Calculations on chalcopyrite AgAlS2(110) (t_film = 6.0 Å) with hybrid DFT (HSE06) yield a computed band gap Eg of 2.8 eV. When bulk AgAlS2 (I-42d) is measured, the band gap is 3.13 eV (single crystal, room-temperature gap).
Calculations on Pb5S3SeTe (R3m) with DFT (PBEsol) yield a computed band gap Eg of 0.3 eV.
With DFT (LDA), we obtain for AgAu2In (F222) a computed band gap Eg of 0.0 eV.
With DFT (PBEsol), we obtain for ordered Zr1.5Ti0.5N (Amm2) a computed band gap Eg of 0.0 eV.
Calculations on a sheet of Bi2Sb2Se3Te3 (C2/m) (2 layers) with HSE06@PBE yield a computed band gap Eg of 0.6 eV.
With rev-vdW-DF2, we obtain for Hf2ZrSe4Te2 (C2/m) a computed band gap Eg of 0.0 eV.
With HSE06@PBE, we obtain for R-Nb2O5(100) (t_film = 12.9 Å) a computed band gap Eg of 3.5 eV. In the lab, bulk Nb2O5 (phase not stated) shows a band gap of 3.4 eV (approximate).
Calculations on In2AlGaS6 (R3) with DFT (PBE) yield a computed band gap Eg of 0.7 eV.
With HSE06@PBE, we obtain for SnGeBi4Te8 (C2/m) a computed band gap Eg of 0.7 eV.
With DFT (PBE), we obtain for L10 PdPt(101) (P4/mmm) (t_film = 11.2 Å) a computed band gap Eg of 0.0 eV.
Calculations on ScInN2 (P4/mmm) with DFT (PBEsol) yield a computed band gap Eg of 0.4 eV.
Calculations on a two-dimensional (2D) nanosheet of 2H-WSSe (number of layers: 1) with DFT (LDA) yield a computed band gap Eg of 1.8 eV. As measured, WSSe (P3m1) has an optical gap of 1.9 eV (film, 1 layer, 0 K, photoluminescence).
Calculations on ordered Sc0.8Ga0.2N (C2/m) with WC yield a computed band gap Eg of 0.3 eV.
Calculations on a two-dimensional (2D) nanosheet of HfSn2TeS4Se with DFT (PBEsol) yield a computed band gap Eg of 0.0 eV.
Calculations on a two-dimensional (2D) nanosheet of Janus SnSSe (P3m1) (number of layers: 2) with DFT (PBE) yield a computed band gap Eg of 0.8 eV. Experiment gives SnSSe (alloy, P-3m1) a band gap of 1.59 eV (nanostructure, diffuse reflectance).
With DFT (LDA), we obtain for a two-dimensional (2D) nanosheet of Hf2TiS3Se3 (Cm) (number of layers: 1) a computed band gap Eg of 0.2 eV.